We ran PET-MAD-S 1.6 (machine-learned potential) on Fr₃Cs₂AgSbP [R3m] (remark: without LO-TO splitting) and found that its highest Γ-point phonon frequency is 283 cm-1. When 2H-ScCuO₂ [P6₃/mmc] (under uniaxial strain of +0.75% in the [0001] direction) is calculated with DFT (PBEsol), the mean atomic volume is 13 Å³ per atom. When unstrained ScCuO2 (P63/mmc) is measured, the volume is 12.77 Å³/atom (50 K, diffraction). When CdSn4Se5 [I4/m] (+0.75% biaxial strain in the (001) plane) is calculated with DFT (PBEsol), the calculated band gap E_g is 0.0 eV. We ran PET-OMat-S (machine-learned potential) on intermetallic Fe₄NiGa₂ [R-3m] and found that its mean atomic volume is 12 Å³ per atom. We ran r2SCAN+rVV10 on MnPdPtO₆ (manganese palladium platinum oxide) [P312] and found that its largest local spin magnetic moment μ_spin is 2.915 μB. When intermetallic VPdCoNi [Pmmm] is calculated with MACE-MPA-0 (machine-learned potential), the polycrystalline shear modulus in the Voigt-Reuss-Hill approximation is 115.7 GPa, the aggregate Young's modulus Y (VRH) is 292.2 GPa, the Poisson's ratio (Voigt–Reuss–Hill average) is 0.263, the longitudinal wave velocity of the polycrystalline aggregate is 6.258 km s⁻¹, the polycrystalline transverse sound velocity is 3.550 km s⁻¹ and the Debye temperature from elastic constants is 507.2 K. When C₁₄H₁₂O₈S₄ [P-1] is calculated with r2SCAN+D4, the mean atomic volume is 11 Å³ per atom. Measurements on it find a volume of 11.43 Å³/atom (100 K, diffraction). When FePt₂Ge (iron platinum germanide) [Fm-3m] is calculated with SevenNet-0 (machine-learned potential), the lowest optical-branch frequency at the BZ center (negative for an imaginary mode) is -48.16 cm-1. We ran PET-OMat-S (machine-learned potential) on SrNi₂O₃ (strontium nickel oxide) [Cmmm] and found that its lowest optical-branch frequency at the BZ center (negative for an imaginary mode) is 100.4 cm-1. We ran DFT (PBEsol) on intermetallic Ta₃Nb₃Pt₂ [Pmm2] and found that its lowest optical-branch frequency at the BZ center (negative for an imaginary mode) is 65.92 cm-1. We ran SevenNet-0 (machine-learned potential) on RuCrP2 [Pmc21] and found that its polycrystalline shear modulus in the Voigt-Reuss-Hill approximation is 61.27 GPa, its aggregate Young's modulus Y (VRH) is 161.0 GPa, its Poisson's ratio (Voigt–Reuss–Hill average) is 0.314, its longitudinal wave velocity of the polycrystalline aggregate is 5.653 km s⁻¹, its polycrystalline transverse sound velocity is 2.945 km s⁻¹ and its Debye temperature from elastic constants is 421.2 K. We ran optB88-vdW on CuGe4Se3Te2 [I4mm] (at 3 GPa) and found that its mean atomic volume is 23 Å³ per atom. We ran r2SCAN meta-GGA on MnGa2Al6 [P-62m] (+2% uniaxial strain along [0001]) (remark: doubtful) and found that its electronic DOS in a window of about ±0.2 eV centered on the Fermi energy is 0.338 states/eV per atom. When CdMnSSe [Pmm2] (same cell size and shape as CdZnSSe) is calculated with HSE06 hybrid DFT, the net spin moment is 1.2 Bohr magnetons per atom. When intermetallic MgNi₄Ga₃ [R-3m] (pressurized to 8 GPa) is calculated with HSE06 hybrid DFT, the electronic DOS in a window of about ±0.2 eV centered on the Fermi energy is 0.270 states/eV per atom. When SrSn₂Te₃ (strontium tin telluride) [P-3m1] is calculated with rVV10+SOC, the lowest optical-branch frequency at the BZ center (negative for an imaginary mode) is 32.19 cm-1. We ran AM05 on YAgSSe [P21] and found that its ΔH_f is -1.2 eV atom⁻¹. When Ba₇Sb₃N₂ [I4/mmm] (pressurized to 1.5 GPa) is calculated with r2SCAN meta-GGA, the electronic DOS in a window of about ±0.4 eV centered on the Fermi energy is 0.549 states/eV per atom. When intermetallic WMg₆ [Fm-3m] is calculated with HSE06 hybrid DFT, the ΔH_f is 0.4 eV atom⁻¹. We ran HSEsol on ScLu₅N₆ (scandium lutetium nitride) [C2/m] and found that its calculated band gap E_g is 0.7 eV. We ran DFT (PBEsol) on L12 TiCo₃ [Pm-3m] ((110) in-plane biaxial strain of +3%) and found that its mean atomic volume is 12 Å³ per atom. When unstrained TiCo3 (Pm-3m) is measured, the volume is 11.80 Å³/atom (diffraction). We ran DFT-LDA on AuIn2 [Fm-3m] and found that its mean atomic volume is 23 Å³ per atom. Experiment gives AuIn2 (Fm-3m) a volume of 22.91 Å³/atom (diffraction). When TaV₂CrN₄ (tantalum vanadium chromium nitride) [R3m] (same cell size and shape as TaNb₂CrN₄) is calculated with DFT (PBEsol) (remark: doubtful), the calculated band gap E_g is 0.0 eV. When Mg₄HgTe₅ (magnesium mercury telluride) [R-3m] is calculated with DFT (PBEsol) (remark: without LO-TO splitting), the highest Γ-point phonon frequency is 271 cm-1.